Calculated properties

- SrFe$_{2}$Si$_{2}$ (space group I4/mmm): r²SCAN volume 17.3 Å³/atom
- V$_{9}$Os$_{3}$Ir$_{2}$B$_{22}$ (space group P$\bar{6}$m2), (0001) facet: r²SCAN surface energy 3.52 J/m2
- Hf$_{4}$Fe$_{4}$Ge$_{3}$Si$_{4}$ (space group I4/mmm), double counting: fixed, kelvin: 600: PBEsol+DMFT at 600 K with a fixed double counting magnetic ions' share of the states at the poorer edge of the gap by DMFT, taken as 0 if there is no gap or a wide band sets it 0.00 %
- Fe$_{3}$Ga$_{2}$Te$_{6}$ (space group P$\bar{3}$m1): r²SCAN volume 27.4 Å³/atom
- W5Si3 (space group I4/mcm), (112) surface: r²SCAN surface energy 2.43 J/m2
- Ba$_{6}$Ni$_{3}$Sc$_{2}$IrO$_{18}$ (space group R$\bar{3}$m): r2SCAN+U computed least direct gap 0.81 eV
- Nowotny–Juza LiZnP: r²SCAN volume 15.5 Å³/atom [measured: volume 16.08 Å³/atom (diffraction)]
- Gd$_{3}$TiO$_{6}$ (space group Ia$\bar{3}$): r2SCAN+U (remark: the magnetic order is undecided) magnetic moment 0.10 μB/atom
- Ta$_{2}$VBi (space group P4$_{2}$/mmc): r2SCAN+rVV10 largest atomic moment 1.13 μB, magnetisation 0.00 T, size of the spin polarisation at Fermi level 0.00 %, lead of parallel spins over the best other order -28 meV per magnetic atom
- ordered Sn$_{0.5}$Ge$_{0.5}$N (space group I$\bar{4}$2d): r2SCAN+rVV10 magnetic moment 0.00 μB/atom
- Nb8Si (space group C2/m): r²SCAN formation energy -0.22 eV/atom
- ZrB$_{3}$ (space group P6$_{3}$/mmc): r²SCAN shear modulus 136 GPa, Young's modulus 330 GPa
- GeBPO$_{5}$ (space group P2$_{1}$/c): r2SCAN+rVV10 volume 12.0 Å³/atom
- YSiB$_{2}$O$_{5}$N (space group P$\bar{1}$): r²SCAN shear modulus 148 GPa, Young's modulus 363 GPa
- Li$_{2}$Mn$_{2}$GeO$_{5}$ (space group P2$_{1}$), (010) facet: r²SCAN (remark: may be polar) surface energy 1.08 J/m2
- Ag$_{4}$HfV$_{4}$O$_{14}$ (space group R$\bar{3}$): the learned potential PET-OMATPES, at its own relaxed structure and not DFT's volume in a learned potential, at its own relaxed structure 17.96 Å³ per atom, formation energy in a learned potential, at its own relaxed structures -2.014 eV per atom, energy above rivals in a learned potential, at its own relaxed structures 56 meV per atom